r²SCAN+rVV10 gives CsSbCl$_6$ (caesium hexachloroantimonate) in R-3m, No. 166 a calculated band gap E$_g$ of 1.77 eV.
r²SCAN+rVV10 predicts that CaKrCl2 in R-3m has a V/N of 32.0 Å³ per atom.
r²SCAN+U predicts that K2MnI4 in I-42m has a formation enthalpy of -1.27 eV/atom.
r2SCAN predicts that Eu$_2$RuRh$_4$B$_4$ in Fmmm, No. 69 has a formation enthalpy of -0.65 eV/atom.
PBE gives ZrNiB$_2$ in Pnma, No. 62 a D$_{calc}$ of 6.77 g/cm^3, a ΔE vs. competing phases of 75 meV/atom, a cohesive energy of 6.60 eV/atom and a DOS at E$_F$ of 0.49 per eV per atom.
r2SCAN gives CaAuIn in P-62m a formation enthalpy of -0.76 eV/atom.
r²SCAN+rVV10 gives Ta$_2$NiTe$_2$ in C2/m, No. 12 (remark: the magnetic order is undecided) a net magnetic moment μ of 0.00 μB per atom.
r2SCAN predicts that HgMo6Se8 in R-3 has a D$_{calc}$ of 7.23 g/cm^3, a ΔE vs. competing phases of 54 meV/atom, a cohesive energy of 4.17 eV/atom and a DOS at E$_F$ of 0.40 per eV per atom.
r2SCAN gives Cd$_3$SbI$_3$ in Pm, No. 6 a formation enthalpy of -0.51 eV/atom.
G0W0 from r²SCAN, before the exciton gives KNa2BO3 in Pmmn a calculated E$_g$ (G0W0, no excitonic correction) of 6.35 eV.
Experiment gives Pd2Ga (Pnma) a volume of 14.54 Å³/atom (diffraction) and a formation enthalpy of -193 kJ/mol (give or take 0.021, by high-temperature direct synthesis calorimetry). RPBE predicts that Pd$_2$Ga in I4/mmm, No. 139 (compare: structure) has a GGA-RPBE atomic volume of 15.42 Å³ per atom and a ΔE$_f$ (RPBE) of -0.544 eV/atom.
r²SCAN+U predicts that CoFeVO$_4$ in Imma, No. 74 has a splitting (bipolar) of 0.00 eV.
PBE gives Tl$_3$GaCl$_5$ in P321, No. 150 a V/N of 32.9 Å³ per atom.
r²SCAN+rVV10 gives RbCrO$_2$ in R-3m, No. 166 a D$_{calc}$ of 5.49 g/cm^3, a ΔE vs. competing phases of 20 meV/atom and a cohesive energy of 4.66 eV/atom.
RPBE against the same mixture predicts that Fe$_2$Sc$_3$Al$_3$O$_{12}$ in Ia-3d, No. 230 (compare: mixture) has a RPBE reaction energy for formation from the competing phases of 97 meV/atom.
PBE predicts that CoSnO$_3$ (cobalt metastannate) in R-3, No. 148 has a net magnetic moment μ of 0.00 μB per atom.
the learned potential PET-MAD, at its own relaxed structure and not DFT's gives Li3CN5 in P3m1 an equilibrium volume predicted by a machine-learned interatomic potential of 11.36 Å³ per atom, a MLFF-predicted E$_{form}$ after MLFF relaxation of -0.432 eV/atom and a machine-learned force field energy above the hull of competing phases at MLFF-optimised geometries of 103 meV/atom.
r2SCAN predicts that NaCuF$_5$ in P2$_1$, No. 4 has a highest magnetic moment on any atom of 0.50 μ_B, a μ_0M_s of 0.00 T and an energy gain of the FM state over the most stable alternative spin configuration of -8 meV per magnetic atom.
Measurements on LiZnAs (F-43m) find a band gap of 1.51 eV. HSEsol gives half-Heusler LiZnAs in F-43m a calculated band gap E$_g$ of 1.56 eV.
r2SCAN predicts that LiFe$_2$As$_2$ in P2$_1$, No. 4 has a V/N of 18.5 Å³ per atom.
r2SCAN gives CoPd$_2$Be$_2$ in I4/mmm, No. 139 a D$_{calc}$ of 8.83 g/cm^3, a ΔE vs. competing phases of 121 meV/atom, a cohesive energy of 4.44 eV/atom and a DOS at E$_F$ of 0.40 per eV per atom.
r²SCAN+rVV10 gives RbAlGe$_2$O$_6$ in Cmcm, No. 63 a formation enthalpy of -2.28 eV/atom.
r²SCAN+rVV10 predicts that CdMnI$_4$ in I-4, No. 82 has a formation enthalpy of -0.72 eV/atom.
r2SCAN predicts that Pr2Al5Si in Amm2 has a rigidity modulus of 50 GPa and an E of 122 GPa.
Experiment gives GeO2 (rutile, P42/mnm) a band gap of 4.68 eV. r2SCAN gives beta-cristobalite-type germanium oxide in I-42d, No. 122 a calculated band gap E$_g$ of 4.43 eV.
r²SCAN+rVV10 predicts that Te$_{15}$Br$_2$Cl$_2$ in P1, No. 1 has a D$_{calc}$ of 5.35 g/cm^3, a ΔE vs. competing phases of 64 meV/atom and a cohesive energy of 2.38 eV/atom.
r²SCAN+rVV10 predicts that InCrBr$_3$ in C2/c, No. 15 has a formation enthalpy of -0.87 eV/atom.
r2SCAN predicts that Mn$_3$As$_2$ in P-3m1, No. 164 has a D$_{calc}$ of 5.62 g/cm^3, a cohesive energy of 3.49 eV/atom and a DOS at E$_F$ of 0.063 per eV per atom.
r²SCAN+rVV10 predicts that KNi$_2$CoO$_6$ in Cm, No. 8 has a net magnetic moment μ of 0.00 μB per atom.
r2SCAN predicts that Nb$_2$CBi MAX phase has a formation enthalpy of -0.28 eV/atom.
PBEsol+DMFT at 600 K with a fixed double counting, paramagnetic predicts that SrNi5 in P6/mmm (double counting: fixed, kelvin: 600) has a paramagnetic DMFT band gap of 0.0 eV, a DMFT mass enhancement of 2.0, a Sommerfeld coefficient γ per formula unit from DMFT of 46.8 mJ/(mol K²), a maximum single-axis long-lived local moment of the paramagnetic phase from DMFT of 0.3 μ_B and a maximum DMFT instantaneous local moment √⟨m_z²⟩ of 1.01 μ_B.
r2SCAN gives FeMo$_2$O$_4$(SO$_4$)$_2$ in P-1, No. 2 a highest magnetic moment on any atom of 3.83 μ_B and a μ_0M_s of 0.09 T.